Simulation summary

[DFT-r2SCAN] Co3PdB2 (Fmm2), no spin: computed band gap = 0.00 eV
[DFT (LDA)] Co6TaTi (P4/mmm), uniaxial strain ∥ [100]: +3.6%: lattice constant c = 6.949 Å, density = 10.91 g/cm³, mean distance to the nearest neighbour = 2.449 Å, shortest distance from Ti to its first shell of neighbours = 2.435 Å, longest distance from Ti to its first shell of neighbours = 2.527 Å, mean transverse strain = -1.185 %
[PET-MAD-S 1.6 (machine-learned potential)] Cd4HgTe5 (R3m): elastic constant C44 = 7.06 GPa, Poisson's ratio (Hill average) = 0.391, longitudinal speed of sound in a polycrystal = 2.843 km/s, transverse speed of sound in a polycrystal = 1.204 km/s, elastic Debye temperature = 123.6 K
[DFT-r2SCAN] Pb2TeS (P4/mmm): volume = 31.1 Å³ per atom
[GFN1-xTB (tight binding)] Ti4ZrN5 (R-3m): volume = 9.3 Å³ per atom
[SevenNet-l3i5 (machine-learned potential)] lithium bismuthate (R3): formation energy = -1.10 eV per atom
[DFT-PBE] CdHg4Se5 (I-4m2): volume = 31.3 Å³ per atom
[DFT (LDA)] Ni3Co3Mg2C2 (P-4m2), (001) biaxial strain, ε = +1.5%: strain normal to the (001) plane = -0.820 %
[RPBE] Al2Ni (Immm): density of states within about 0.2 eV of the Fermi level = 0.274 states/eV per atom, mean Fermi velocity = 7.753 10⁵ m/s
[DFT-PBE] InSbSe3, 2D sheet (remark: doubtful): electron affinity = 4.70 eV
[DFT-PBEsol] gallium(III) phosphide (R-3m), (11-20) biaxial strain, ε = +0.5% (remark: without LO-TO splitting): highest zone-center phonon frequency = 453 cm⁻¹ [lab value: unstrained GaP (F-43m): highest zone-centre phonon 364.8 cm⁻¹ (far-infrared ellipsometry)]
[r2SCAN+rVV10] W4Se5Te3 (P3m1), -1.5% [1-100] uniaxial strain, lateral dimensions fixed: computed band gap = 0.70 eV
[r2SCAN+D4] La2O3 (P-3m1), -1.2% biaxial strain in the (10-10) plane: energy relative to the unstrained cell = 1.901 meV/atom, mean in-plane stress, positive in tension = -1.577 GPa
[MS2] Al2YLuO6 (R32): volume = 9.9 Å³ per atom
[PBE0@PBE] lithium tellurite (Cc), ε_biax = +1% in the (100) plane, all other strains zero: computed smallest direct gap = 4.953 eV
[PET-OMat-S (machine-learned potential)] Co2NiPt (P4mm): elastic constant C11 = 153.0 GPa, elastic constant C12 = 255.4 GPa, elastic constant C13 = 184.1 GPa, elastic constant C33 = 256.0 GPa, elastic constant C44 = 120.3 GPa
[WC] PdAg2ZnAl4 (Amm2): density of states within about 0.2 eV of the Fermi level = 0.244 states/eV per atom
[DFT-PBE] dinickel boride (I4/mcm), (110) biaxial strain, ε = +2%: density of states within about 0.2 eV of the Fermi level = 0.627 states/eV per atom, energy relative to the unstrained cell = 8.956 meV/atom, mean in-plane stress, positive in tension = 7.951 GPa
[DFT-r2SCAN] CsLiZnF4 (P4/mmm), at 2 GPa: lattice constant a = 3.997 Å, lattice constant c = 6.742 Å, density = 4.335 g/cm³, mean distance to the nearest neighbour = 2.140 Å, shortest distance from F to its first shell of neighbours = 1.939 Å, longest distance from F to its first shell of neighbours = 1.999 Å
[DFT-PBE] AlBi2ScO6 (R3), (0001) biaxial strain, ε = +2%: lattice constant a = 5.717 Å, density = 7.375 g/cm³, mean distance to the nearest neighbour = 2.046 Å, shortest distance from O to its first shell of neighbours = 1.934 Å, longest distance from O to its first shell of neighbours = 2.060 Å
[PBE+D3(BJ)] InTe (P-6m2), -1.5% biaxial strain in the (0001) plane: lowest optical phonon at the zone centre (negative if imaginary) = 19.47 cm⁻¹
[BLYP] CuPt3 (P-6m2): density of states within about 0.2 eV of the Fermi level = 1.037 states/eV per atom, mean Fermi velocity = 4.602 10⁵ m/s
[HSE06@PBE] tungsten disulphide, 2D sheet: electron affinity = 3.39 eV
[DFT-PBE] CoMn3ErC (P6/mmm): formation energy = -0.08 eV per atom
[MACE-MPA-0 (machine-learned potential)] Au6InSn (P4/mmm) (remark: without LO-TO splitting): highest zone-center phonon frequency = 115 cm⁻¹
[GFN1-xTB (tight binding)] B4N3P (Imm2): volume = 10.1 Å³ per atom
[DFT-PBEsol] Al2In3As5 (R3m), (0001) biaxial strain, ε = +2%: computed band gap = 0.15 eV
[DFT-PBEsol] WZrO5 (I4mm): formation energy = -2.56 eV per atom
[vdW-DF-C09] Cu2GeSnO4 (P4mm): volume = 13.3 Å³ per atom
[DFT-PBEsol] Zr3NbO8 (P-4m2), (001) biaxial strain, ε = -1%: computed band gap = 0.00 eV
[DFT-PBEsol] HfO2 (Pca21), -1% biaxial strain in the (001) plane: computed smallest direct gap = 4.513 eV [lab value: unstrained HfO2 (monoclinic, P21/c): smallest direct gap 5.61 eV (powder, 300 K, diffuse reflectance)]
[MACE-MPA-0 (machine-learned potential)] barium aluminum tantalate (Fm-3m), initialized in the R-3 phase: volume = 13.0 Å³ per atom